Calculated properties

L12 scandium trialuminide (No. 221) | LDA (remark: without LO-TO splitting) | top optical phonon: 344 cm-1
Be (beryllium) (No. 194) | PBEsol (remark: without LO-TO splitting) | top optical phonon: 696 cm-1
HfCu2In (Fm-3m) | PET-OMAD-S (machine-learned potential) (remark: without LO-TO splitting) | top optical phonon: 171 cm-1
cubic boron monoarsenide (No. 216), at 6 GPa | PBEsol (remark: without LO-TO splitting) | top optical phonon: 721 cm-1; vs measured: BAs (zinc blende, F-43m) at ambient pressure: highest zone-centre phonon = 698 cm⁻¹ (single crystal, 294 K, Raman spectroscopy)
PtNiAl3 (No. 156) | PET-OMat-S (machine-learned potential) (remark: without LO-TO splitting) | top optical phonon: 370 cm-1
rock-salt KCl (Fm-3m) | LDA (remark: without LO-TO splitting) | top optical phonon: 162 cm-1; vs measured: highest zone-centre phonon = 145.4 cm⁻¹
TaTiRu2 (P4/mmm) | MACE-MPA-0 (machine-learned potential) (remark: without LO-TO splitting) | top optical phonon: 269 cm-1
rock-salt ZrN (Fm-3m) | PBEsol (remark: without LO-TO splitting) | top optical phonon: 501 cm-1
rock salt barium monosulfide (No. 225), -2.4% biaxial strain in the (110) plane | PBE+D3 (remark: without LO-TO splitting) | top optical phonon: 174 cm-1; vs measured: unstrained BaS (Fm-3m): highest zone-centre phonon = 150 cm⁻¹ (infrared reflection TO mode)
Ti2NbCN2 (No. 139) | r²SCAN (remark: without LO-TO splitting) | top optical phonon: 638 cm-1
WMoBSi (No. 156) | r²SCAN (remark: without LO-TO splitting) | top optical phonon: 673 cm-1
Cu3Au-type NbIr3 | PBEsol (remark: without LO-TO splitting) | top optical phonon: 174 cm-1
TiHfCP (No. 123) | PBEsol (remark: without LO-TO splitting) | top optical phonon: 533 cm-1
rhombohedral barium titanium oxide (No. 160), +3% uniaxial strain along [0001] | PBEsol (remark: without LO-TO splitting) | top optical phonon: 546 cm-1; vs measured: unstrained BaTiO3 (R3m): highest zone-centre phonon = 522 cm⁻¹ (single crystal, Raman scattering)
AlNbC2 (No. 187) | PET-OMAD-S (machine-learned potential) (remark: without LO-TO splitting) | top optical phonon: 578 cm-1
NbRu2Al (No. 123) | SevenNet-0 (machine-learned potential) (remark: without LO-TO splitting) | top optical phonon: 257 cm-1
alpha-potassium hydrogen fluoride | PBEsol (remark: without LO-TO splitting) | top optical phonon: 1786 cm-1; vs measured: highest zone-centre phonon = 1450 cm⁻¹ (infrared absorption between 90 and 293 K)
ZnSe (zinc monoselenide), +2% biaxial strain in the (111) plane, other dimensions held | Stillinger-Weber (force field) (remark: without LO-TO splitting) | top optical phonon: 326 cm-1; vs measured: unstrained ZnSe (zincblende, F-43m): highest zone-centre phonon = 207 cm⁻¹ (Raman scattering)
GaB2P3 (P3m1) | PBEsol (remark: without LO-TO splitting) | top optical phonon: 751 cm-1
In4P3As (I-42m) | PBEsol (remark: without LO-TO splitting) | top optical phonon: 325 cm-1
1T-palladium ditelluride | r²SCAN (remark: without LO-TO splitting) | top optical phonon: 179 cm-1
Na2HgO2 (I4/mmm), at 5 GPa | PBEsol (remark: without LO-TO splitting) | top optical phonon: 647 cm-1
wurtzite ZnS (P63mc), at 7.5 GPa | PBEsol (remark: without LO-TO splitting) | top optical phonon: 378 cm-1; vs measured: ZnS (F-43m) at ambient pressure: highest zone-centre phonon = 277 cm⁻¹ (Raman scattering at room temperature)
defect chalcopyrite zinc gallium sulfide | PET-OMAD-S (machine-learned potential) (remark: without LO-TO splitting) | top optical phonon: 359 cm-1